NiAgF3 (#162), start: HSE06
functional: spin-polarised G0W0 from HSE06 (with PBE+U's spin-orbit coupling added)
HSE06+G0W0 band gap with spin-orbit coupling: 5.38 eV
conduction band edge spin splitting (HSE06+G0W0 with SOC): 0.00 eV
onset of unoccupied d states measured from EC (G0W0+SOC, HSE06 starting point): 2.19 eV

tungstenite (WS2) (#194)
functional: HSE06 hybrid DFT
calculated band gap: 1.53 eV
experiment: band gap = 1.4 eV (bulk, indirect)

Lu2Zr5O13 (P1)
functional: r2SCAN meta-GGA
cell volume per atom: 11.9 A^3/atom

zavaritskite (BiOF)
functional: rev-vdW-DF2
cell volume per atom: 14.7 A^3/atom
experiment: volume = 14.66 Å³/atom (diffraction)

Cs2BeCrCl6 (P-1)
functional: r²SCAN+rVV10
calculated band gap: 1.11 eV

ScAsO3 (#160)
functional: r²SCAN+D4
magnetic moment per atom: 0.00 Bohr magnetons per atom

double perovskite MgCa2TeO6
functional: HSE06 hybrid DFT
calculated band gap: 5.18 eV

TiFe2O5 (#15)
functional: r2SCAN meta-GGA
cell volume per atom: 10.4 A^3/atom
experiment: volume = 10.43 Å³/atom (diffraction)

NiEr2Sb2 (#129)
functional: r2SCAN meta-GGA
remark: the crystal is unstable
energy release (−ΔE) on reactive uptake of O2: 10.37 eV per molecule

LiNaCO3 (#189)
functional: r2SCAN meta-GGA
electronic part of the relative permittivity at the r²SCAN level: 2.24

SnIr (#191)
functional: GGA-PBE
density ρ: 12.71 g/cm3
decomposition energy ΔEd (compound minus competing phases): 64 meV atom⁻¹
cohesive energy: 5.39 eV per atom
N(EF): 0.29 per eV per atom

Mn4Ca3Sr3O14 (#8)
functional: a study of an altermagnet's splitting in HSE06 (with r²SCAN's k-mesh correction)
remark: from a coarse k-mesh
mean AM spin splitting at the HSE06 level: 0.006 eV

lonsdaleite (C) (P63/mmc)
functional: r²SCANh
magnetic moment per atom: 0.00 Bohr magnetons per atom

Cs2LaBr5 (P21/m)
functional: r²SCAN+rVV10
density ρ: 4.03 g/cm3
decomposition energy ΔEd (compound minus competing phases): 50 meV atom⁻¹
cohesive energy: 3.82 eV per atom

GaYBa2Te5 (#36)
functional: r2SCAN meta-GGA
cell volume per atom: 36.3 A^3/atom
experiment: volume = 34.73 Å³/atom (153 K, diffraction)

Sr5Pt2Pb (I4/mcm)
functional: r2SCAN meta-GGA
magnetic moment per atom: 0.00 Bohr magnetons per atom